DFT results

Task: estimate the optPBE-vdW result for Cu2ZnGeS3Te in Aem2 (remark: doubtful: it includes the strain energy of another functional's geometry).
Answer: total energy with respect to the Cm-ordered phase 2.440 meV/atom

Task: estimate the PET-OMat-S (machine-learned potential) result for La2Mn17 in R-3m.
Answer: lowest optical-branch frequency at the BZ center (negative for an imaginary mode) 87.31 1/cm

Q: What does r2SCAN meta-GGA give for PtCu6 in R-3?
A: The formation enthalpy is -0.08 eV per atom.

Q: What does PET-MAD-S 1.6 (machine-learned potential) give for Cs2HfClBr5 in I4mm?
A: The cell volume per atom is 35.5 Å3/atom.

Task: estimate the DFT (PBEsol) result for Au3NbS2Se2 in Cmm2 (remark: doubtful).
Answer: lattice parameter a 8.190 Å and b 8.527 Å

Q: What does DFT (PBEsol) give for ScCoTiSi2 in C2/m ((100) plane strained biaxially by +1%)?
A: The electronic DOS in a window of about ±0.2 eV centered on the Fermi energy is 0.629 states/eV per atom, the strain energy is 2.436 meV/atom and the average in-plane stress (σxx + σyy)/2 (tensile > 0) is 2.743 GPa.

Task: estimate the rVV10 result for Mn2GeI6 in C2/m.
Answer: cell volume per atom 34.7 Å3/atom

Task: estimate the r2SCAN meta-GGA result for BaRh2Sn in P63/mmc.
Answer: cell volume per atom 25.3 Å3/atom

Q: What does DFT (PBEsol) give for La4RhAu2In in R-3m?
A: The formation enthalpy is -0.67 eV per atom.

Task: estimate the LDA (VWN) result for NiCu4 in P42/m (under 12 GPa).
Answer: electronic DOS in a window of about ±0.4 eV centered on the Fermi energy 0.465 states/eV per atom

Task: estimate the r2SCAN meta-GGA result for BaLaTi2O6 in P4/mmm (under 5 GPa).
Answer: lattice parameter a 3.940 Å, c 7.844 Å, ρ 6.381 g/cm^3, mean nearest-neighbour (NN) spacing 2.117 Å, minimum first-shell distance around Ti 1.942 Å and maximum first-shell bond length around titanium 1.980 Å

Q: What does optPBE-vdW give for Ag3Cd in Pm-3m (constrained to the Ag3In lattice)?
A: The B0 is 68 GPa.

Q: What does DFT-LDA give for Pb5SnS5Te in P3m1 (remark: doubtful: it includes the strain energy of another functional's geometry)?
A: The formation enthalpy is -0.46 eV per atom.

Q: What does MS2 give for PbTe3 in P4/nmm?
A: The calculated bandgap energy is 0.00 eV.

Task: estimate the DFT (PBEsol) result for dibismuth tritelluride in Fdd2 ((100) plane strained biaxially by +1%).
Answer: strain energy 0.720 meV/atom and average in-plane stress (σxx + σyy)/2 (tensile > 0) 0.341 GPa

Experiment gives LiCN (Pnma) a volume of 17.69 Å³/atom (diffraction).
Task: estimate the DFT (PBEsol) result for lithium cyanide in Pnma.
Answer: cell volume per atom 17.4 Å3/atom